{"compound": "CsHf12Te4Se4", "space_group": "P4mm", "system": "no spin", "method": "r²SCAN+rVV10", "volume per atom [Å3/atom]": 29}
{"compound": "Y5Te6 (yttrium telluride)", "space_group": "R-3m", "system": "ISPIN = 1", "method": "r²SCAN+rVV10", "volume per atom [Å3/atom]": 31}
{"compound": "CaTaN2 (calcium tantalum nitride)", "space_group": "P6_3/mmc", "method": "DFT (r2SCAN)", "volume per atom [Å3/atom]": 12}
{"compound": "monoclinic Cu2GeS3", "method": "DFT (r2SCAN)", "volume per atom [Å3/atom]": 18}
{"compound": "SmTa26C27", "space_group": "Cm", "method": "DFT (r2SCAN)", "volume per atom [Å3/atom]": 11}
{"compound": "CaBi2O4 (calcium bismuth oxide)", "space_group": "C2/c", "method": "hybrid DFT (HSE06)", "volume per atom [Å3/atom]": 18}
{"compound": "Ir2O12S3", "space_group": "Ia-3d", "method": "hybrid DFT (HSE06)", "volume per atom [Å3/atom]": 12}
{"compound": "BrCd2PSe2Zn2", "space_group": "Pc", "method": "r²SCAN+rVV10", "volume per atom [Å3/atom]": 26}
{"compound": "Pd5Hg2Sb (palladium mercury antimonide)", "space_group": "P4/mmm", "method": "DFT (r2SCAN)", "volume per atom [Å3/atom]": 17}
{"compound": "ClF35HP7", "space_group": "Amm2", "method": "r²SCAN+rVV10", "volume per atom [Å3/atom]": 14}
{"compound": "InHf9TaO21 (indium hafnium tantalum oxide)", "space_group": "P-1", "method": "DFT (r2SCAN)", "volume per atom [Å3/atom]": 12}
{"compound": "intermetallic AgAl12", "space_group": "R-3", "method": "DFT (r2SCAN)", "volume per atom [Å3/atom]": 16}
{"compound": "Hf10Pt3B17 (hafnium platinum boride)", "space_group": "Cmcm", "method": "DFT (r2SCAN)", "volume per atom [Å3/atom]": 11}
{"compound": "TcIn15Al16Sb31Te", "space_group": "Cm", "method": "r²SCAN+rVV10", "volume per atom [Å3/atom]": 32}
{"compound": "ZrPt", "space_group": "P63/mmc", "method": "DFT (r2SCAN)", "volume per atom [Å3/atom]": 21, "measured": "ZrPt (Pm-3m): volume 18.13 Å³/atom (diffraction)"}
{"compound": "Bi3Al5O12", "space_group": "Ia-3d", "method": "DFT (r2SCAN)", "volume per atom [Å3/atom]": 12}
{"compound": "RbScCr2O8 (rubidium scandium chromium oxide)", "space_group": "Pnma", "method": "DFT (r2SCAN)", "volume per atom [Å3/atom]": 15}
{"compound": "FHOZn", "space_group": "P-3m1", "method": "HSE06+D3", "volume per atom [Å3/atom]": 10, "measured": "FHOZn (Pnma): volume 9.38 Å³/atom (diffraction)"}
{"compound": "BaPaW2N6 (barium protactinium tungsten nitride)", "space_group": "P4/mmm", "method": "DFT (r2SCAN)", "volume per atom [Å3/atom]": 15}
{"compound": "GeMgN4W", "space_group": "R3", "method": "DFT (r2SCAN)", "volume per atom [Å3/atom]": 14}
{"compound": "Ga2SiTe", "space_group": "I-42d", "method": "HSE06+D3", "volume per atom [Å3/atom]": 25}
{"compound": "tetragonal P2Zn", "method": "DFT (r2SCAN)", "volume per atom [Å3/atom]": 20, "measured": "volume 19.82 Å³/atom (diffraction)"}
{"compound": "BaHfN2 (barium hafnium nitride)", "space_group": "P4/nmm", "method": "DFT-PBEsol", "volume per atom [Å3/atom]": 18}
{"compound": "Mg4W3O14", "space_group": "P-1", "method": "r²SCAN+U", "volume per atom [Å3/atom]": 11}
{"compound": "Bi2Mo3O12 (bismuth molybdenum oxide)", "space_group": "Pba2", "method": "DFT (r2SCAN)", "volume per atom [Å3/atom]": 18, "measured": "Bi2Mo3O12 (P21/c): volume 14.13 Å³/atom (296 K, diffraction)"}
{"compound": "Cl2Hg3Te2", "space_group": "I2_13", "method": "r²SCAN+rVV10", "volume per atom [Å3/atom]": 29, "measured": "volume 29.01 Å³/atom (diffraction)"}
{"compound": "AgGeLiO4Zn", "space_group": "Pc", "method": "DFT (r2SCAN)", "volume per atom [Å3/atom]": 12}
{"compound": "SrTh3RuS3 (strontium thorium ruthenium sulfide)", "space_group": "Pm-3m", "method": "r²SCAN+rVV10", "volume per atom [Å3/atom]": 24}
{"compound": "Ba3Sn2Te6 (barium tin telluride)", "space_group": "R-3c", "method": "hybrid DFT (HSE06)", "volume per atom [Å3/atom]": 43}
{"compound": "Sc3GaO6", "space_group": "Ia-3", "method": "DFT (r2SCAN)", "volume per atom [Å3/atom]": 11}
{"compound": "TaW2Co2NiB3", "space_group": "P21/c", "method": "DFT (r2SCAN)", "volume per atom [Å3/atom]": 10}
{"compound": "Al3VO6 (aluminum vanadium oxide)", "space_group": "Pc", "method": "r²SCAN+U", "volume per atom [Å3/atom]": 9}